Calculated properties

| crystal | space group | case | functional | remark | result | measured |
|---|---|---|---|---|---|---|
| spinel Sn3N4 | - | - | GGA-PBE | doubtful | hole mass (harmonic mean over directions) 0.820 m_e | - |
| Pd2CaGe2 | I4/mmm | - | GGA-PBEsol | - | lattice constant a 4.277 Å; lattice constant c 10.07 Å; density 7.178 g/cm³; mean distance to the nearest neighbour 2.644 Å | a = 4.322, c = 9.967 Å (ThCr2Si2-type tetragonal, 300 K, powder XRD) |
| BeMn2S2Se | P3m1 | - | MACE-MPA-0 (machine-learned potential) | not the ground state | bulk modulus 37 GPa | - |
| CdPO3 | R3 | -1.2% uniaxial deformation along [0001] | GGA-PBEsol | doubtful | hole mass (harmonic mean over directions) 5.226 m_e | - |
| K10N3I | P-6m2 | +2.4% uniaxial deformation along [0001] | revPBE | - | volume 40 Å³ per atom | - |
| GePbCSn | Pmm2 | - | SevenNet-0 (machine-learned potential) | doubtful: it relaxed to a cell whose proportions differ from the given one's by over 8% | lowest optical phonon at the zone centre (negative if imaginary) 62.10 cm⁻¹ | - |
| RuCo2Ni3Si3 | Amm2 | - | GGA-PBEsol | - | theoretical band gap 0.0 eV | - |
| Ga4P3As | Pm | - | GFN1-xTB (tight binding) | - | elastic Debye temperature 346.0 K | - |
| ZnS | P6_3/mmc | - | SevenNet-l3i5 (machine-learned potential) | - | volume 17 Å³ per atom | ZnS (16-layer polytype, P63mc): volume = 19.78 Å³/atom (diffraction) |
| TiSi | Cmmm | biaxially strained by -1% in the (010) plane | optB86b-vdW | - | lowest optical phonon at the zone centre (negative if imaginary) 121.8 cm⁻¹ | - |
| CuPdLa2Sb4 | P-4m2 | - | PET-MAD-S 1.6 (machine-learned potential) | - | volume 25 Å³ per atom | - |
| Al4NiCo2Ir | Pmmm | biaxially strained by -2.25% in the (001) plane | MACE-MPA-0 (machine-learned potential) | - | energy relative to the unstrained cell 9.912 meV/atom; mean in-plane stress, positive in tension -5.563 GPa | - |
| GeSn2ZnO4 | Imm2 | 3 GPa | rev-vdW-DF2 | - | volume 15 Å³ per atom | - |
| rock-salt GaP | Fm-3m | - | revPBE | - | volume 17 Å³ per atom | GaP (F-43m): volume = 20.24 Å³/atom (diffraction) |
| RuTiSr2O6 | P4/mbm | - | GGA-PBE | - | energy of formation -2.5 eV per atom | - |
| TaWSe2Te2 | P3m1 | - | GGA-PBE | - | density of states within about 0.2 eV of the Fermi level 0.520 states/eV per atom | - |
| HfWTi2Si4 | Pm | - | GGA-PBEsol | - | density of states within about 0.2 eV of the Fermi level 0.528 states/eV per atom | - |
| CdTe | P6_3mc | - | Stillinger-Weber (force field) | - | volume 34 Å³ per atom | CdTe (F-43m): volume = 34.01 Å³/atom (diffraction) |
| Cu | Fm-3m | - | r²SCAN | - | density of states within about 0.2 eV of the Fermi level 0.285 states/eV per atom; mean Fermi velocity 11.41 10⁵ m/s; shear modulus (Hill average) 57.72 GPa; Young's modulus (Hill average) 155.0 GPa; elastic constant C11 202.2 GPa; elastic constant C12 144.9 GPa | shear modulus = 48.3 GPa (fcc), Young's modulus = 130 GPa (soft), C11 = 168.3 GPa (fcc), C12 = 121 GPa (fcc, single crystal, 298 K) |
| SnSi2C3 | Cmc2_1 | - | PET-OMAD-S (machine-learned potential) | - | elastic Debye temperature 755.3 K | - |
| Ga7Te10 | R32 | biaxially strained by +2% in the (0001) plane | GGA-PBE | - | hole mass (harmonic mean over directions) 2.437 m_e; energy relative to the unstrained cell 2.128 meV/atom; mean in-plane stress, positive in tension 0.604 GPa | - |
| AlHf | P4/mmm | at the lattice parameters of TiAl | r²SCAN | - | elastic Debye temperature 391.4 K | - |
| PdS | P42/mmc | - | GGA-PBE | without LO-TO splitting | top optical phonon 388 cm⁻¹ | PdS (tetragonal PdS, P42/m): highest zone-centre phonon = 400.1 cm⁻¹ (ceramic, 10 K, Raman scattering) |
| TiSiO4 | F-43m | - | MACE-MPA-0 (machine-learned potential) | - | shear modulus (Hill average) 26.73 GPa; Young's modulus (Hill average) 73.94 GPa; elastic constant C11 127.2 GPa; elastic constant C12 94.16 GPa; elastic constant C44 36.92 GPa; Poisson's ratio (Hill average) 0.383 | - |
| Sb2STe2 | - | freestanding sheet, in-plane εxx = εyy = +2.25% | GGA-PBEsol | doubtful | ionization potential 5.9 eV | - |
| epsilon-FeSi | P2_13 | - | GW (G0W0 from PBE) | doubtful: the step to a band edge, which was taken from another method's bands, may not hold here | theoretical smallest direct gap 0.179 eV | smallest direct gap = 0.07 eV (cubic FeSi (B20), single crystal, 7 K, spectroscopic ellipsometry) |
| BaSrTi2O6 | Pmm2 | +2.25% uniaxial strain along [100] | CHGNet 0.3.0 (machine-learned potential) | - | volume 13 Å³ per atom | - |
| MnZrC | I-4m2 | - | GGA-PBE | doubtful: it includes the strain energy of another functional's geometry | energy of formation -0.1 eV per atom | - |
| Rb6GaAlO6 | Cm | -3.6% biaxial strain in the (001) plane | GGA-PBE | - | theoretical smallest direct gap 2.582 eV | - |
| CsCl-type PdTi | - | - | GGA-PBE | - | density 8.011 g/cm³; mean distance to the nearest neighbour 2.749 Å; lattice constant a 3.174 Å; mean distance from the Pd site to its 8 nearest neighbours 2.749 Å | a = 3.18 Å (diffraction) |
| Pd2Ge | P6_3/mmc | 3 GPa | GGA-PBE | - | volume 15 Å³ per atom | - |
| Ga5AlAs6 | P3m1 | +2.4% biaxial strain in the (0001) plane, other dimensions held | PW91 | doubtful: the gap is so narrow that the bands may be inverted | mean electron mass 0.02 electron masses | - |